Computed values

cubic K2NbSbO6 [Fm-3m] by PBEsol -> lowest optical phonon at the zone centre (negative if imaginary) 142.0 cm⁻¹, mean electronic relative permittivity 4.850, mean lattice thermal conductivity at 300 K 18.16 W/(m K), mean lattice thermal conductivity at 300 K with a single isotope of each element 18.34 W/(m K), long-wavelength refractive index (mean over directions) 2.202, birefringence (extraordinary less ordinary index) 0.000
Ta3Rh [Pm-3n] by HISS+SOC -> density of states within about 0.2 eV of the Fermi level 0.254 states/eV per atom
orthorhombic ordered Ti0.5Zr0.5O2 [Pmc2_1] by PBEsol -> bulk modulus 34 GPa; vs measured: Ti0.5Zr0.5O2 (columbite-type (alpha-PbO2), disordered cations, Pbcn): bulk modulus 144 GPa (ceramic, 300 K, high-pressure x-ray diffraction)
trigonal Zr5S2Se6Te2 [P3m1] by r2SCAN+rVV10 -> energy of formation -1.53 eV/atom
rhombohedral ordered CaTe0.25Se0.75 [R-3m] by PET-MAD-S 1.6+D3(BJ) (machine-learned potential) -> shear modulus (Hill average) 33.11 GPa, Young's modulus (Hill average) 81.15 GPa, elastic constant C11 89.95 GPa, elastic constant C12 24.33 GPa, elastic constant C13 33.09 GPa, elastic constant C33 82.52 GPa
tetragonal MgMoCu2 [P4/mmm] by r2SCAN -> density 7.295 g/cm³, mean distance to the nearest neighbour 2.691 Å, lattice constant a 2.740 Å, lattice constant c 7.497 Å, mean distance from the Cu site to its 12 nearest neighbours 2.711 Å
hexagonal W [P6/mmm] by AM05 -> density of states within about 0.2 eV of the Fermi level 1.260 states/eV per atom, mean Fermi velocity 3.749 10⁵ m/s
trigonal HfTa2V3C3 [P3m1] by PBEsol -> energy of formation -0.52 eV/atom